DFT results

PET-OMat-S (machine-learned potential) run on Hf5MnCo4 [No. 123] finished: volume per atom = 16 Å^3/atom
PET-OMat-S (machine-learned potential) run on ZnV2O4 [I41/amd] finished: volume per atom = 11 Å^3/atom; vs experimental value: ZnV2O4 (Fd-3m): volume 10.62 Å³/atom (diffraction)
PBEsol run on platinum monogermanide [No. 194] finished: volume per atom = 17 Å^3/atom; vs experimental value: PtGe (Pnma): volume 16.08 Å³/atom (diffraction)
r2SCAN run on hexagonal Laves phase TaCr2 finished: volume per atom = 14 Å^3/atom; vs experimental value: volume 14.11 Å³/atom (diffraction)
Stillinger-Weber (force field) run on Cd2Hg3Se2TeS2 [No. 6] finished: volume per atom = 28 Å^3/atom
rMS-RPBEl run on FeNi [R-3m] finished: volume per atom = 11 Å^3/atom; vs experimental value: FeNi (P4/mmm): volume 11.49 Å³/atom (diffraction)
MS2 run on molybdenum monocarbide [No. 194] finished: volume per atom = 12 Å^3/atom
PBEsol run on Ta3Mo4 [I4/mmm] finished: volume per atom = 16 Å^3/atom
PBEsol run on D1a WNi4, biaxially strained by +3% in the (110) plane finished: volume per atom = 12 Å^3/atom; vs experimental value: unstrained WNi4 (I4/m): volume 11.67 Å³/atom (diffraction)
r2SCAN run on Ti15Al6Bi2As [No. 69] finished: volume per atom = 17 Å^3/atom
r2SCAN+rVV10 run on HfSTe [No. 166] finished: volume per atom = 27 Å^3/atom
rVV10 run on C16H4Cl4N4 [P-1], at 2 GPa finished: volume per atom = 11 Å^3/atom; vs experimental value: C16H4Cl4N4 (P-1) at ambient pressure: volume 12.89 Å³/atom (296 K, diffraction)
r2SCAN run on LuSc2ZnN [No. 123] finished: volume per atom = 18 Å^3/atom
PBEsol run on Sr3V2O8 [C2], -0.8% biaxial strain in the (001) plane finished: volume per atom = 14 Å^3/atom; vs experimental value: unstrained Sr3V2O8 (R-3m): volume 14.10 Å³/atom (diffraction)
HSE06 run on MgCd3Te4 [Pmm2] finished: volume per atom = 35 Å^3/atom
HSE06 run on InAl2B2As5 [No. 1], P1 configuration, 63% heteroatomic pairs finished: volume per atom = 20 Å^3/atom